When SnSi2O6 (001) (C2/c) (slab thickness = 5.1 Å) is calculated with PBEsol, the VBM depth below vacuum is 6.95 eV.
We ran LDA on a (110) film of BaTe (about 10 Å thick) and found that its VBM depth below vacuum is 4.22 eV.
We ran PBE on KSrCO3F (11-20) (P-6m2) (slab thickness = 5.2 Å) and found that its VBM depth below vacuum is 5.17 eV.
We ran r2SCAN on the (010) surface of lithium cuprate (Li2CuO2) (Immm) (slab thickness = 5.6 Å) and found that its VBM depth below vacuum is 3.91 eV.
We ran PBE+D3(BJ) on a sheet of BiSbSeTe2 (Pm) (1 layer) (remark: doubtful) and found that its VBM depth below vacuum is 5.58 eV.
We ran PBE on the (11-20) surface of silver bismuth disulfide (AgBiS2) (R-3m) (slab thickness = 4.0 Å) and found that its VBM depth below vacuum is 4.72 eV.
We ran PBE on a P-for-Te substitution in a sheet of platinum ditelluride (PtTe2) (4.17% P-doped) and found that its VBM depth below vacuum is 4.62 eV.
We ran HSE06@PBE on a neutral S vacancy in a sheet of Ge2SSe (36-atom cell) and found that its VBM depth below vacuum is 4.63 eV.
When ZnPtAs2 (11-20) (R3m) (slab thickness = 4.0 Å) is calculated with PBE, the VBM depth below vacuum is 4.88 eV.
When ordered PbS0.6Se0.4 (100) (Imm2) (slab thickness = 8.6 Å) is calculated with PBE, the VBM depth below vacuum is 4.66 eV.
We ran PBE+D3 on NaZnP (100) (P4/nmm) (slab thickness = 12.0 Å) and found that its VBM depth below vacuum is 3.49 eV.
When a sheet of Hf4TiS10 (C2/m) (1 layer) is calculated with PBE+D3(BJ), the VBM depth below vacuum is 6.20 eV.
We ran PBEsol on CaMg2Bi2 (0001) (P-3m1) (slab thickness = 7.6 Å) and found that its VBM depth below vacuum is 3.93 eV.
When InGa2Al2Sb5 (11-20) (R3m) (slab thickness = 6.7 Å) is calculated with r2SCAN, the VBM depth below vacuum is 4.95 eV.
We ran PBEsol on the (110) surface of chalcopyrite ZnGeP2 (I-42d) (7.7 Å film) and found that its VBM depth below vacuum is 5.31 eV.
We ran PBEsol on beta-tin(IV) nitride (0001) (slab thickness = 8.6 Å) and found that its VBM depth below vacuum is 5.79 eV. As measured, Sn3N4 (Fd-3m) has an ionisation energy of 5.9 eV (film).
When YSc4N5 (100) (C2/m) (slab thickness = 9.4 Å) is calculated with rev-vdW-DF2, the VBM depth below vacuum is 4.06 eV.
When Na2PtC2 (11-20) (P-3m1) (slab thickness = 9.1 Å) is calculated with SCAN, the VBM depth below vacuum is 3.54 eV.
We ran r2SCAN on laurionite-type HPbOBr (100) (slab thickness = 3.6 Å) and found that its VBM depth below vacuum is 6.20 eV.
We ran HSE06@PBE on a (101) surface slab of platinum monosulfide (PtS) (about 9 Å thick, with selenium in place of the outermost sulfur) and found that its VBM depth below vacuum is 5.79 eV.
We ran PBE on the (10-10) surface of silicon carbide (SiC) (P63/mmc) (slab thickness = 4.9 Å) and found that its VBM depth below vacuum is 5.79 eV. Measurements on SiC (cubic, F-43m) find an ionisation energy of 7 eV (photoemission threshold).
When Si2CN4 (100) (Aea2) (slab thickness = 13.8 Å) is calculated with PBEsol, the VBM depth below vacuum is 6.62 eV.
When monoclinic dicopper tin trisulfide (010) (slab thickness = 17.2 Å) is calculated with HSE06, the VBM depth below vacuum is 5.62 eV. When Cu2SnS3 (Cc) is measured, the ionisation energy is 5.18 eV (powder, photoemission yield spectroscopy).
We ran PBEsol+D3(BJ) on a free-standing 2D crystal of PAsO4 (Pnma) (1 monolayer) and found that its VBM depth below vacuum is 8.28 eV.